Calculated properties

compound & symmetry & case & method & remark & result & lab value \\
\hline
monoclinic Zn$_2$GeSiN$_4$ & No. 7 & -1% uniaxial strain along [001] & GGA-PBEsol & - & distance from Ge to its farthest first-shell neighbor 1.865 Å; mean lateral strain ε$_{lat}$ 0.255 % & - \\
orthorhombic Ag$_8$SbAs$_3$ & No. 38 & - & MACE-MPA-0 (machine-learned potential) & - & modulus of rigidity (Hill average) 11.58 GPa; Hill Young's modulus E$_H$ 33.01 GPa; isotropic Poisson ratio (VRH) 0.425; isotropic aggregate V$_P$ 3.252 km s⁻¹; polycrystalline transverse sound velocity 1.174 km s⁻¹; elastic Debye temperature θ$_D$ 146.5 K & - \\
CsMgF3 & Pm-3m & - & PBE+U & - & modulus of rigidity (Hill average) 36.24 GPa; Hill Young's modulus E$_H$ 91.18 GPa; second-order elastic constant C$_{11}$ 94.03 GPa; second-order elastic constant C$_{12}$ 47.25 GPa; second-order elastic constant C$_{44}$ 48.59 GPa & - \\
trigonal GeSc$_3$SbSe$_7$ & No. 156 & - & rVV10 & - & directional harmonic mean hole mass ⟨1/m$_h$*⟩⁻¹ 1.284 m0; modulus of rigidity (Hill average) 20.35 GPa; Hill Young's modulus E$_H$ 51.93 GPa; second-order elastic constant C$_{11}$ 88.69 GPa; second-order elastic constant C$_{12}$ 27.46 GPa & - \\
L21 YAu$_2$In & - & - & PET-OMAD-S (machine-learned potential) & - & lowest zone-center optical phonon frequency (negative if imaginary) 69.06 cm-1 & - \\
orthorhombic Cd$_4$STe$_3$ & No. 25 & - & GGA-PBEsol & doubtful & directional harmonic mean hole mass ⟨1/m$_h$*⟩⁻¹ 0.137 m0 & - \\
orthorhombic Ni$_3$Ag & No. 65 & - & EAM (force field) & - & modulus of rigidity (Hill average) 36.89 GPa; Hill Young's modulus E$_H$ 100.6 GPa; isotropic Poisson ratio (VRH) 0.364; isotropic aggregate V$_P$ 4.338 km s⁻¹; polycrystalline transverse sound velocity 2.006 km s⁻¹; elastic Debye temperature θ$_D$ 287.1 K & - \\
trigonal Mo$_2$GeSn & No. 156 & - & SevenNet-l3i5 (machine-learned potential) & - & volume 20.7 A^3/atom & - \\
tetragonal ReRh & No. 123 & - & vdW-DF-C09 & - & electronic DOS in a window of about ±0.2 eV centered on the Fermi energy 0.923 states/eV per atom; ⟨v$_F$⟩ 5.255 10⁵ m/s & - \\
Cr2MoO9 & P4/mmm & - & DFT-LDA & - & maximum local spin moment 0.110 Bohr magnetons & - \\
monoclinic PbGe$_3$ & No. 8 & - & PBE+SOC & doubtful: it includes the strain energy of another functional's geometry & E$_{form}$ 0.17 eV per atom & - \\
tetragonal TaSi$_2$ (tantalum disilicide) & No. 139 & - & GGA-PBE & - & volume 14.8 A^3/atom & TaSi2 (P6422): volume = 14.47 Å³/atom (diffraction) \\
ZrWS2 & Pmm2 & -3% uniaxial strain along [010], other dimensions held & RPBE & - & calculated band gap 0.00 eV & - \\
orthorhombic TiSiO$_4$ (titanium orthosilicate) & No. 65 & on the lattice of SnSiO4 & GGA-PBEsol & without LO-TO splitting & highest optical phonon frequency at Γ 753 cm-1 & - \\
hexagonal Ti$_2$PBr & No. 187 & +1% biaxial strain in the (0001) plane & PET-OMAD-S (machine-learned potential) & - & total energy per atom referenced to zero strain 1.046 meV atom⁻¹; average in-plane normal stress (+ tensile, − compressive) 0.977 GPa & - \\
orthorhombic SnSe$_2$ (stannic selenide) & No. 72 & +1.5% uniaxial strain along [100], other dimensions held & r2SCAN+D3(BJ) & - & mean nearest-neighbour (NN) spacing 2.553 Å; distance from selenium to the closest atom in its first coordination shell 2.553 Å; distance from Se to its farthest first-shell neighbor 2.553 Å & - \\
orthorhombic YAgTi$_2$O$_6$ & No. 31 & - & PW91 & - & calculated E$_g$^dir 1.573 eV & - \\
vanadium(IV) oxide(B) & No. 12 & +0.8% biaxial strain in the (001) plane & GGA-PBE & - & distance from O to its farthest first-shell neighbor 2.119 Å; out-of-plane strain ε$_⊥$ for the (001) orientation -0.844 % & - \\
rhombohedral NiO (nickelous oxide) & No. 166 & +1% biaxial strain in the (0001) plane & rigid-ion Morse (force field) & - & total energy per atom referenced to zero strain 2.126 meV atom⁻¹; average in-plane normal stress (+ tensile, − compressive) 3.684 GPa & - \\
trigonal Hg$_2$Mg$_4$Se$_3$Te$_3$ & No. 156 & - & GGA-PBEsol & - & compression modulus 42 GPa & - \\
trigonal NiCo$_2$Al$_2$ & No. 156 & - & LAK & - & magnetization M 0.68 μB per atom & - \\
Cd2HgZnS4 & P3m1 & - & r²SCAN & - & E$_{form}$ -0.66 eV per atom & - \\
tetragonal RuPt & No. 123 & - & r2SCAN+rVV10 & - & volume 14.3 A^3/atom & - \\
Gd2Pd2Cd & P4/mbm & - & PBE+U & - & lattice parameter along the a axis 7.813 Å; lattice constant c 3.778 Å & - \\
BaHgO2 & R-3m & +0.8% uniaxial strain along [1-100] & GGA-PBE & - & lattice parameter along the a axis 4.228 Å; lattice constant c 19.59 Å; crystallographic density D$_x$ 6.112 g/cm³; mean nearest-neighbour (NN) spacing 2.184 Å; distance from mercury to the closest atom in its first coordination shell 1.998 Å; distance from Hg to its farthest first-shell neighbor 1.998 Å & unstrained BaHgO2 (R-3m): a = 4.099, c = 19.355 Å (powder, diffraction) \\
rhombohedral PtNiTe$_2$ & No. 160 & +1% biaxial strain in the (0001) plane & PBE+D3(BJ) & - & out-of-plane strain ε$_⊥$ for the (0001) orientation -1.299 % & - \\
Zr2OsCu & P4/mmm & +1.6% uniaxial strain along [110], other dimensions held & SevenNet-l3i5 (machine-learned potential) & - & total energy per atom referenced to zero strain 2.835 meV atom⁻¹; axial stress under uniaxial loading (tensile positive) 3.149 GPa & - \\
cubic TiW & No. 221 & -0.5% biaxial strain in the (001) plane & PET-OMAD-S (machine-learned potential) & - & volume 15.5 A^3/atom & - \\
GeSi5 & P3m1 & - & GW (G0W0 from PBEsol) & - & calculated band gap 1.02 eV & - \\
3R-tungsten(IV) sulfide & - & -0.75% biaxial strain in the (0001) plane & PBE+D3(BJ) & - & out-of-plane strain ε$_⊥$ for the (0001) orientation 0.382 % & - \\
PbSi4C5 & R3m & - & DFT-LDA & - & directional harmonic mean hole mass ⟨1/m$_h$*⟩⁻¹ 0.614 m0 & - \\
rhombohedral Ga$_5$AlAs$_6$ & No. 146 & +2.4% biaxial strain in the (0001) plane & PET-MAD-S 1.6 (machine-learned potential) & - & volume 23.8 A^3/atom & - \\